| crystal | symmetry | case | method | remark | result | experimental value |
|---|---|---|---|---|---|---|
| FeSc₄Zn₃ | P4/mmm, No. 123 | - | DFT (PBEsol) | - | ΔHf -0.3 eV atom⁻¹ | - |
| Al₄AsNSb₂ | P3m1, No. 156 | in the Ga₄NAsSb₂ lattice | OFR2 | - | electronic DOS in a window of about ±0.2 eV centered on the Fermi energy 0.150 states/eV per atom | - |
| Cl₃CsNa₂ | P3̄m1, No. 164 | - | DFT-LDA | - | reciprocal of the direction-averaged inverse hole effective mass 1.096 mₑ; GH 13.03 GPa; Young's modulus (Voigt–Reuss–Hill average) 33.59 GPa; elastic constant C11 38.41 GPa; elastic constant C12 15.25 GPa | - |
| CH₄N₂S | P2₁/c, No. 14 | - | r²SCAN+D4 | - | volume per atom 12 A^3/atom | volume = 11.88 Å³/atom (diffraction) |
| Zr4InBi | Cmmm | - | r2SCAN meta-GGA | - | ΔHf -0.3 eV atom⁻¹ | - |
| Pb₄SSe₂Te | C2/m, No. 12 | (001) biaxial strain, ε = +1.5% | HSE06 hybrid DFT | - | calculated direct band gap 0.856 eV | - |
| FeS | P6̄m2, No. 187 | pressure: 6 GPa | PBEsol+DMFT | not the ground state | largest lasting magnetic moment of any d shell in the paramagnetic regime 1.387 μ_B; largest instantaneous d-shell magnetic moment 2.153 μ_B; m*/m_band 2.839 | - |
| ClFH₈P₂ | F4̄3m, No. 216 | - | WC | doubtful | reciprocal of the direction-averaged inverse hole effective mass 1.237 mₑ | - |
| C₄LuMn₄Sc | F222, No. 22 | (001) biaxial strain, ε = +3.6% | r2SCAN meta-GGA | - | electronic DOS in a window of about ±0.2 eV centered on the Fermi energy 0.767 states/eV per atom; strain energy 33.54 meV/atom; mean in-plane normal stress in the tension-positive convention 13.43 GPa | - |
| Nb₂ReS₈W | Pm, No. 6 | - | HSE06 hybrid DFT | - | calculated energy band gap 0.0 eV | - |
| BiMgSSe | R3m, No. 160 | - | HSE06 hybrid DFT | - | electronic DOS in a window of about ±0.2 eV centered on the Fermi energy 0.252 states/eV per atom; mean Fermi velocity ⟨vF⟩ 7.235 10⁵ m/s | - |
| Al₂S₂Se₃ | Cm, No. 8 | - | optB88-vdW | - | reciprocal of the direction-averaged inverse hole effective mass 2.247 mₑ | - |
| AsNbSn | P4/nmm, No. 129 | - | SevenNet-l3i5 (machine-learned potential) | - | elastic constant C44 15.39 GPa; Poisson's ratio (Voigt–Reuss–Hill average) 0.377 | - |
| AlCo₅NbTi | Pmm2, No. 25 | - | DFT (PBEsol) | - | volume per atom 12 A^3/atom | - |
| CuO₃Sr₂ | Immm, No. 71 | (100) biaxial strain, ε = -1.5% | DFT (PBEsol) | - | electronic DOS in a window of about ±0.2 eV centered on the Fermi energy 0.115 states/eV per atom; strain energy 6.136 meV/atom; mean in-plane normal stress in the tension-positive convention -4.367 GPa | - |
| PoYb | Fm3̄m, No. 225 | - | r2SCAN meta-GGA | - | volume per atom 34 A^3/atom | volume = 35.00 Å³/atom (diffraction) |